Simulation summary

When tetragonal W2SO9 (P4/mmm) is calculated with DFT-PBE (remark: doubtful: the average over energy may be far from the value at the Fermi level itself, and can even change the other way), the density of states within about 0.4 eV of the Fermi level is 0.297 states/eV per atom.
We ran DFT-PBE on orthorhombic Pb3CdSn2Te6 (Amm2) (biaxial ε∥ = -3%, (100) plane) and found that its energy relative to the unstrained cell is 24.43 meV/atom and its mean in-plane stress, positive in tension is -4.045 GPa.
We ran HSE03 on trigonal GaInN2 (P3m1) and found that its computed band gap is 1.21 eV. Experiment gives In0.5Ga0.5N (alloy, wurtzite, P63mc) a band gap of 1.75 eV (film, 295 K, optical absorption).
When AgIn2 (I4/mmm) (at 1.5 GPa) is calculated with DFT-PBE, the density of states within about 0.2 eV of the Fermi level is 0.428 states/eV per atom and the mean Fermi velocity is 11.56 10⁵ m/s.
We ran MACE-MPA-0 (machine-learned potential) on Sr2ScTaO6 (P4/mmm) and found that its volume is 13.7 Å³ per atom.
We ran optB88-vdW on a two-dimensional (2D) nanosheet of CoCrS2Br2 and found that its energy of formation is -0.75 eV per atom.
We ran CHGNet 0.3.0 (machine-learned potential) on orthorhombic Cd3F2Br2Cl2 (Fmmm) (uniaxial strain ∥ [001]: -1%) and found that its energy relative to the unstrained cell is 0.352 meV/atom and its uniaxial stress, positive in tension is -0.328 GPa.
When ε-FeSi (P2_13) (uniaxial strain ∥ [111]: -0.8%) is calculated with HSE03 (remark: doubtful: the step to a band edge, which was taken from another method's bands, may not hold here), the computed smallest direct gap is 1.287 eV. Experiment gives unstrained FeSi (cubic FeSi (B20), P213) a smallest direct gap of 0.07 eV (single crystal, 7 K, spectroscopic ellipsometry).
We ran DFT-PBEsol on orthorhombic Hf3ZrO8 (Pmm2) (+2.25% (100) biaxial strain, out-of-plane dimension fixed) (remark: doubtful: the result may have an error that comes from the set-up or the analysis) and found that its mean electron mass is 1.00 electron masses.
We ran DFT-r2SCAN on monoclinic WMo3S3Te5 (Pm) (biaxial ε∥ = +1.6%, (001) plane) and found that its mean electron mass is 0.64 electron masses.
We ran DFT-PBEsol on 15R-SiC (R3m) and found that its density is 3.140 g/cm³, its mean distance to the nearest neighbour is 1.820 Å, its lattice constant a is 2.967 Å, its lattice constant c is 41.72 Å and its mean distance from the C site to its 4 nearest neighbours is 1.769 Å. As measured, it has a density of 3.21 g/cm³ (15R) and a = 3.095, c = 37.95 Å (hexagonal, Mod. I).
When orthorhombic TaW2MoN4 (Amm2) is calculated with BLYP (remark: doubtful: it includes the strain energy of another functional's geometry), the energy of formation is -0.53 eV per atom.
We ran DFT-PBE on a two-dimensional (2D) nanosheet of TaMoSe4 and found that its density of states within about 0.2 eV of the Fermi level is 0.576 states/eV per atom.
When cubic CsPbBr3 (Pm-3m) (lattice parameters set to CsPbI3 values) is calculated with HSE06@PBE, the computed band gap is 2.75 eV.
When PtPdMn4 (R-3m) is calculated with DFT-PBE (remark: not the ground state), the volume is 17.0 Å³ per atom.
We ran DFT-PBEsol on cubic VNiP (F-43m) ([001], [110] shear strain component = +2.4%) and found that its mean distance to the nearest neighbour is 2.315 Å, its shortest distance from Ni to its first shell of neighbours is 2.310 Å and its longest distance from Ni to its first shell of neighbours is 2.348 Å.